Computed values

Compound & Symmetry & Case & Theory & Mean atomic volume [Å³/atom] & measured \\
\hline
Cd$_3$SnSTe$_3$ & P3m1, trigonal & +1.6% (11-20) biaxial strain & DFT-PBEsol & 33.4 & - \\
KSeO$_4$ & P-1, triclinic & +0.75% uniaxial deformation along [100] & DFT-HSE06 & 18.3 & - \\
LuYN$_2$ & P-3m1, trigonal & - & optB88-vdW & 14.0 & - \\
Y3Ni4Pb4 & Immm & - & HISS & 20.4 & - \\
Zn$_2$LaGeSb & P4/nmm, tetragonal & - & DFT-r2SCAN & 22.4 & - \\
1T-niobium(IV) sulfide & - & +1% uniaxial deformation along [11-20] & r²SCAN+D3(BJ) & 19.3 & - \\
elemental rhodium & - & +1.2% uniaxial deformation along [111] & DFT-r2SCAN & 13.8 & unstrained Rh (Fm-3m): volume 13.75 Å³/atom (diffraction) \\
Co3CuN & Pm-3m & - & DFT-r2SCAN & 10.3 & - \\
InZr$_4$Hf & Cmmm, orthorhombic & - & HSE12s+SOC & 22.8 & - \\
InLiLaCa & F-43m, cubic & - & DFT-r2SCAN & 29.6 & - \\
WNbGe$_2$Si$_2$ & C2/m, monoclinic & - & DFT (LDA) & 14.4 & - \\
Hg$_2$Pb$_3$S$_5$ & I4/mmm, tetragonal & - & HISS+SOC & 24.3 & - \\
Sn$_6$S$_5$ & C2/m, monoclinic & -1.6% uniaxial deformation along [001] & DFT-r2SCAN & 25.1 & - \\
silver selenogallate & Ama2, orthorhombic & - & DFT-r2SCAN & 25.2 & AgGaSe2 (I-42d): volume 24.26 Å³/atom (diffraction) \\
Zn$_5$MnIr$_2$ & I4/mmm, tetragonal & - & DFT-PBEsol & 13.4 & - \\
Al$_6$Hf$_{10}$N & P-31m, trigonal & - & DFT-r2SCAN & 18.7 & - \\